Calculated properties

formula, symmetry, case, functional, remark, result, observed
FeB, "Pnma, #62", under uniaxial strain of +1% in the [001] direction, r²SCAN, -, magnetization M 0.91 μB/atom, unstrained FeB (Pnma): saturation moment per atom 0.56 μB (extrapolated to 0 K)
PbTiO3, "Pm-3m, #221", in the unit cell of PbHfO3, PBE, without LO-TO splitting, maximum zone-center phonon frequency (no LO-TO splitting) 384 cm⁻¹, "unstrained PbTiO3 (tetragonal perovskite, P4mm): highest zone-centre phonon 626.8 cm⁻¹ (ceramic, 300 K, unpolarised Raman)"
SnPbGe2, "P-4m2, #115", -1.5% isotropic strain within the (110) plane, r²SCAN, -, volume 29.9 Å^3/atom, -
CdZnTe2, "P3m1, #156", -, LDA, -, lowest optical-branch frequency at the BZ center (negative for an imaginary mode) 30.07 cm⁻¹, -
SrCuOS, Pm, -, r²SCAN, doubtful: it includes the strain energy of another functional's geometry, formation energy per atom -1.46 eV per atom, -
Ba2BiTaO6, "P4/mmm, #123", in the unit cell of Pb2BiTaO6, r²SCAN, doubtful, average DOS within approximately ±0.2 eV of the Fermi level 0.099 states/eV per atom, -
Mo4SSe7, "Pm, #6", -, r2SCAN+D3(BJ), doubtful, conduction-band effective mass 0.64 mₑ, -
In3Al2BN6, P31m, +0.5% uniaxial strain along [0001], GLLB-SC, -, theoretical electronic band gap 1.66 eV, -
Mo3VS7Se, "P3m1, #156", -1.5% isotropic strain within the (0001) plane, r²SCAN, -, average DOS within approximately ±0.4 eV of the Fermi level 0.105 states/eV per atom; spin polarization ratio near the Fermi energy -45.05 %; largest on-site spin moment 0.943 μB, -
CaGeCrO4, "Pnma, #62", -, PBE+U, -, volume 13.9 Å^3/atom, -
SC16 GaAs, -, +3% isotropic strain within the (111) plane, MACE-MPA-0+D3(BJ) (machine-learned potential), -, volume 21.9 Å^3/atom, unstrained GaAs (F-43m): volume 22.59 Å³/atom (diffraction)
InGaN2, "I-42d, #122", -, WC, doubtful: it includes the strain energy of another functional's geometry, relative total energy (P-6m2 phase taken as zero) -289.0 meV per atom, -